Computed values

compound, space group, system, functional, result, observed
TaZn2, Fd-3m, cell parameters taken from HfZn2, PBE, mean distance to the nearest neighbour 2.748 Å; mean distance from the Ta site to its 16 nearest neighbours 3.081 Å, -
TiS2, P-3m1, cell parameters taken from TiSe2, r²SCAN+rVV10, theoretical band gap 0.59 eV, "unstrained TiS2 (C6 (CdI2 type), P-3m1): optical gap 0.7 eV (298 K, near-stoichiometric, slightly Ti-rich)"
Sc2InAl2N5, C2/c, -, HSE06, theoretical band gap 2.80 eV, -
Fe3Sn, P63/mmc, spins ferromagnetic, WC, density of states within about 0.2 eV of the Fermi level 0.640 states/eV per atom; spin polarisation near the Fermi level -7.63 %; largest spin moment on one atom 2.170 μB, "Fe3Sn (P63/mmc): ordered moment 2.27 μB (single crystal, for Fe, 2 K, SQUID saturation magnetisation per Fe)"